* Ca4SnAs (I4mm): PBE+D3 lowest optical phonon at the zone centre (negative if imaginary) 76.67 cm⁻¹
* Ta3Si3C5 (Cm), +2% (001) biaxial strain: PBEsol volume 10.8 Å³ per atom
* Cs2Al2Br3F3 (R3m): LDA density 4.184 g/cm³, mean distance to the nearest neighbour 2.419 Å, lattice constant a 7.166 Å, lattice constant c 16.50 Å, mean distance from the Al site to its 3 nearest neighbours 2.249 Å
* CsRbPt3S4 (cesium rubidium platinum sulfide) (Cmmm): r2SCAN hole mass (harmonic mean over directions) 1.251 m_e, energy relative to the Fmm2 order 0.053 meV/atom
* zincblende aluminium nitride: PBEsol bulk modulus 202 GPa [experiment: AlN (4-coordinated, P63mc): bulk modulus = 194 GPa]
* zinc-blende InP (F-43m): HSE06 calculated smallest direct gap 1.212 eV [experiment: band gap = 1.35 eV (cubic (-43m))]
* CsPbClBr2 (P4/mmm): WC mean electron effective mass 0.20 electron masses
* ordered TiSe0.5S0.5 (Imm2), +0.75% (100) biaxial strain: PBE (remark: doubtful) density of states within about 0.2 eV of the Fermi level 0.208 states/eV per atom
* GaScO3 (gallium scandium oxide) (P3m1), fixed AlScO3 cell: HSE06 calculated smallest direct gap 3.707 eV
* zirconium orthosilicate (Cmmm): HSE06 calculated band gap 3.03 eV [experiment: ZrSiO4 (I41/amd): band gap = 7.1 eV (estimate from synchrotron-excited luminescence spectra)]
* L12 AuCu3, +1% uniaxial deformation along [001]: EAM (force field) (remark: without LO-TO splitting) highest zone-center phonon frequency 229 cm⁻¹
* VReS4 (vanadium rhenium sulfide) (P-6m2), pressurized to 6 GPa: vdW-DF-C09 volume 15.1 Å³ per atom
* In3P2As (Cm), Cm atomic arrangement with 50% mixed pairs: LDA (remark: doubtful: the gap is so narrow that the bands may be crossed or inverted) calculated smallest direct gap 0.071 eV
* SrSnSe3 (strontium tin selenide) (P63mc): PBE volume 30.0 Å³ per atom
* bismuth antimonide (R3m), +4.5% biaxial strain in (11-20), no Poisson relaxation: PBEsol mean distance to the nearest neighbour 3.034 Å, shortest distance from Sb to its first shell of neighbours 3.034 Å, longest distance from Sb to its first shell of neighbours 3.644 Å
* RhSb3 (Im-3), +1.2% biaxial strain in the (001) plane: LDA volume 24.8 Å³ per atom [experiment: unstrained RhSb3 (Im-3): volume = 24.59 Å³/atom (diffraction)]
* Cr-Ga-Pb compound Cr6GaPb (Pm-3): PET-OMat-S (machine-learned potential) lowest optical phonon at the zone centre (negative if imaginary) 91.83 cm⁻¹
* rocksalt hafnium mononitride (Fm-3m), fixed ScN cell: LDA calculated band gap 0.00 eV [experiment: unstrained HfN (Fm-3m): band gap = 0 eV (a metal, no gap)]
* zinc metasilicate (Ibam), +1.5% [100] uniaxial strain, lateral dimensions fixed: r2SCAN calculated smallest direct gap 4.152 eV
* HfRuNiSi2 (hafnium ruthenium nickel silicide) (I-4m2): WC calculated band gap 0.00 eV
* VZrTi2N4 (vanadium zirconium titanium nitride) (C2/m): PBEsol density of states within about 0.2 eV of the Fermi level 0.436 states/eV per atom, spin polarisation near the Fermi level -2.27 %, largest spin moment on one atom 0.558 μB
* germanium(II) fluoride (Fm-3m): GW (G0W0 from PBE) calculated band gap 5.39 eV
* ordered PbSn2S0.5Se2.5 (Cm), -1.5% uniaxial deformation along [001]: PBE volume 28.1 Å³ per atom
* ordered Hf0.25Zr0.25Ti0.5O2 (Pm), +2% uniaxial deformation along [001]: MACE-MPA-0+D3(BJ) (machine-learned potential) volume 19.2 Å³ per atom
* CdZn2Te3 (C2221), +2.25% biaxial strain in the (100) plane, other dimensions held: r2SCAN mean electron effective mass 0.10 electron masses
* SrFe2HfO6 (strontium iron hafnium oxide) (R3), +2% (0001) biaxial strain: PBE (remark: doubtful) mean electron effective mass 4.39 electron masses
* Zr3VCN3 (Amm2): MACE-MPA-0 (machine-learned potential) formation energy -1.34 eV per atom
* ScInTe2H2 (Pmm2): PBEsol (remark: doubtful) mean distance to the nearest neighbour 2.282 Å, mean distance from the In site to its 2 nearest neighbours 1.916 Å
* ordered In0.4Al0.4Ga0.2Sb (C2): HSE06@PBE calculated smallest direct gap 1.151 eV
* ordered RbTa0.5Nb0.5O3 (Fm-3m): GW (G0W0 from PBE) calculated band gap 2.59 eV
* TiNbN2 (P-6m2), +3% uniaxial strain along [0001], other dimensions held: optB88-vdW density of states within about 0.2 eV of the Fermi level 0.467 states/eV per atom, mean Fermi velocity 3.358 10⁵ m/s, energy relative to the unstrained cell 17.18 meV/atom, uniaxial stress, positive in tension 17.61 GPa
* NaTaS3 (sodium tantalum sulfide) (R3c): PBE0@PBE calculated band gap 2.50 eV